Task: estimate the r2SCAN+rVV10 result for Ag3Co3Se5S (Cm) (remark: doubtful: the cell and its end members may not have kept one structure).
Answer: energy of mixing from AgCoS2 and AgCoSe2 in the R-3m structure 5.898 meV/atom

Q: What does DFT-HSE06 give for HfGe2 (Cmcm) (+1% uniaxial strain along [001])?
A: The volume is 17.9 Å³/atom.
As measured, unstrained HfGe2 (Cmcm) has a volume of 18.03 Å³/atom (diffraction).

Q: What does r2SCAN+SOC give for Hg4S3Se (I4/mmm)?
A: The energy of formation is -0.09 eV/atom.

Q: What does DFT-r2SCAN give for thallium(I) hexafluoroarsenate (R-3)?
A: The mean electronic relative permittivity is 2.368, the long-wavelength refractive index (mean over directions) is 1.539 and the birefringence (extraordinary less ordinary index) is 0.022.

Task: estimate the PET-MAD-S 1.6+D3(BJ) (machine-learned potential) result for ordered Mg0.5Zn0.5SiP2 (I-4) (remark: without LO-TO splitting).
Answer: top optical phonon 478 cm-1

Task: estimate the PET-OMat-S (machine-learned potential) result for YLuNi2Sb2 (P-4m2) (superlattice with 1/1 periodicity).
Answer: mean lattice thermal conductivity at 300 K 5.743 W/(m K), lattice thermal conductivity across the c axis at 300 K 5.838 W/(m K), lattice thermal conductivity along the c axis at 300 K 5.553 W/(m K) and mean lattice thermal conductivity at 300 K with a single isotope of each element 5.834 W/(m K)

Task: estimate the WC result for MgSc2Al (Fm-3m).
Answer: density of states within about 0.2 eV of the Fermi level 0.643 states/eV per atom and mean Fermi velocity 3.235 10⁵ m/s

Task: estimate the GFN1-xTB (tight binding) result for W3S8O (Cmmm) (at 2 gigapascals).
Answer: density of states within about 0.4 eV of the Fermi level 0.458 states/eV per atom